We ran HSE06@PBE on Hf5N8Si (#166) (at a pressure of 10 GPa) and found that its calculated Eg^dir is 2.391 eV.
When AlFH2 (#123) (cell parameters taken from GaH2F) is calculated with HSE03, the calculated Eg^dir is 4.784 eV.
When CdS (F-43m) is measured, the band gap is 2.4 eV (sphalerite). When zinc-blende CdS is calculated with GW (G0W0 from PBE), the calculated Eg^dir is 1.792 eV.
When Al3As2Sb (#44) ([100], [001] shear strain component = +3.38%) is calculated with r2SCAN meta-GGA, the calculated Eg^dir is 1.437 eV.
When Na3As-type Na3P is calculated with HSE06 hybrid DFT, the calculated Eg^dir is 1.128 eV.
When O5SnW (#107) (cell parameters taken from TiWO5) is calculated with DFT (PBEsol), the calculated Eg^dir is 2.777 eV.
When CdSe3Zn2 (#156) (uniaxial strain ∥ [11-20]: +1.5%, transverse dimensions constant) is calculated with DFT (PBE), the calculated Eg^dir is 0.667 eV.
We ran PBE0@PBE on α-O8P2Sr3 (#166) and found that its calculated Eg^dir is 8.395 eV.
We ran mBJ on Hf3O8Sn (#25) (uniaxial strain ∥ [100]: +1%) and found that its calculated Eg^dir is 4.109 eV.
As measured, Ga0.25Al0.75As (alloy, F-43m) has a smallest direct gap of 2.42 eV (300 K, Schottky barrier photoresponse). We ran DFT (PBEsol) on GaAl3As4 (Amm2) and found that its calculated Eg^dir is 1.073 eV.
As measured, SrTe (Fm-3m) has a smallest direct gap of 3.6 eV (optical spectroscopy). When rock-salt SrTe is calculated with RPBE+U, the calculated Eg^dir is 2.487 eV.
When ordered Ge0.5Si2.5N4 (#6) (+3% biaxial strain parallel to (001), zero out-of-plane strain) is calculated with HSE06@PBE, the calculated Eg^dir is 5.239 eV.
When Mg2O3Zn (#164) (+2.4% biaxial strain parallel to (0001), zero out-of-plane strain) is calculated with PBE0@PBE, the calculated Eg^dir is 5.270 eV.
When GeO7SiY2 (#6) (+2% biaxial strain parallel to (001), zero out-of-plane strain) is calculated with HSE06@PBE, the calculated Eg^dir is 5.874 eV.
We ran DFT (PBE) on AlInO3 (#160) (uniaxial strain ∥ [0001]: +0.8%) and found that its calculated Eg^dir is 2.252 eV.
We ran HSE03 on Al2GaN4Y (#47) (cell parameters taken from YScAl2N4) and found that its calculated Eg^dir is 2.460 eV.